Computed values

Task: estimate the PET-OMat-S (machine-learned potential) result for CuCrHfSe4 (space group P2/m) (+2% uniaxial strain along [001]).
Answer: strain energy 1.373 meV atom⁻¹ and longitudinal stress in uniaxial tension (+) or compression (−) 1.049 GPa

Q: What does PBEsol give for BST50 (space group P4mm)?
A: The volume is 12 Å^3/atom.

Task: estimate the SevenNet-0 (machine-learned potential) result for Sn2HfPb3O9 (space group Cmmm).
Answer: volume 14 Å^3/atom

Q: What does PBEsol give for TcReB4 (space group C2/m) ((001) plane strained biaxially by +0.75%)?
A: The electronic DOS in a window of about ±0.4 eV centered on the Fermi energy is 0.222 states/eV per atom, the strain energy is 2.505 meV atom⁻¹ and the average in-plane stress (σxx + σyy)/2 (tensile > 0) is 6.104 GPa.

Task: estimate the PBEsol result for CaPd2P2 (space group I4/mmm) (+3% biaxial strain in the (001) plane).
Answer: volume 17 Å^3/atom

Q: What does PBEsol give for Ni4GeSn (space group P-6m2) (under 7.5 GPa pressure)?
A: The volume is 12 Å^3/atom.

Task: estimate the PBEsol result for Sn3Si4C5Ge2 (space group Cm) (-1.6% biaxial strain in the (001) plane).
Answer: electronic DOS in a window of about ±0.4 eV centered on the Fermi energy 0.171 states/eV per atom, strain energy 5.849 meV atom⁻¹ and average in-plane stress (σxx + σyy)/2 (tensile > 0) -3.859 GPa

Task: estimate the PBEsol result for KBaF3 (space group Pm-3m).
Answer: mass density 3.914 g/cm3, mean nearest-neighbour distance 2.505 Å, length of lattice vector a 4.626 Å and average nearest-neighbor distance at the 6-coordinate K site 2.313 Å

Task: estimate the PET-MAD-S 1.6 (machine-learned potential) result for SnZnPAs (space group I212121) ((001) plane strained biaxially by +1%).
Answer: volume 24 Å^3/atom

Task: estimate the PET-MAD-S 1.6 (machine-learned potential) result for ZrTiN2 (space group P4/mmm) (under 4 GPa pressure) (remark: without LO-TO splitting).
Answer: ω_max(Γ) 556 cm-1

Task: estimate the r2SCAN result for HfZr2Se6 (space group P-3m1).
Answer: volume 24 Å^3/atom

Q: What does HSE06 give for InCuC2O6 (space group R-3)?
A: The calculated energy gap is 2.1 eV.

Task: estimate the PET-OMAD-S (machine-learned potential) result for Sb4SeS (space group P3m1) (remark: doubtful: it includes the strain energy of another functional's geometry).
Answer: E_form -0.1 eV atom⁻¹

Task: estimate the PET-OMat-S (machine-learned potential) result for Cr3Si-type OsMo3 ((001) plane strained biaxially by -1.2%).
Answer: strain energy 7.165 meV atom⁻¹ and average in-plane stress (σxx + σyy)/2 (tensile > 0) -6.452 GPa

Q: What does PBEsol give for AlIn4P5 (space group Cm)?
A: The electron effective mass m* is 0.08 m_0.

Q: What does r²SCAN+D3(BJ) give for HfZr2S6 (space group P-3m1) (+2.25% shear strain between [1-100] and [11-20])?
A: The calculated energy gap is 1.1 eV.

Task: estimate the PBE result for Al3Sn3Zr2 (space group P-4m2).
Answer: E_form -0.2 eV atom⁻¹

Q: What does PBE+U give for orthorhombic Ni3As2O8?
A: The length of lattice vector a is 6.016 Å, the lattice parameter b is 11.39 Å and the c is 8.276 Å.
As measured, Ni3As2O8 (Cmce) has a = 5.943, b = 11.263, c = 8.164 Å (diffraction, on the paper's own axes).

Q: What does GFN1-xTB (tight binding) give for SnSi5C6 (space group C2) ((100) plane strained biaxially by +0.8%)?
A: The volume is 12 Å^3/atom.

Q: What does GFN1-xTB (tight binding) give for SnSi2 (space group P-3m1)?
A: The elastic constant C44 is 25.07 GPa.

Q: What does PBEsol give for HTT lanthanum cuprate ((110) plane strained biaxially by +1.2%)?
A: The volume is 13 Å^3/atom.
In experiments on unstrained La2CuO4 (Cmce), the volume is 13.58 Å³/atom (diffraction).

Q: What does r2SCAN give for Nb6SiAs (space group Pm-3)?
A: The electronic DOS in a window of about ±0.2 eV centered on the Fermi energy is 0.932 states/eV per atom.

Task: estimate the HSE03 result for PbFe2BaO6 (space group P4/mmm).
Answer: calculated energy gap 0.0 eV

Q: What does CHGNet 0.3.0 (machine-learned potential) give for Sb2RuFeO6 (space group R3)?
A: The volume is 14 Å^3/atom.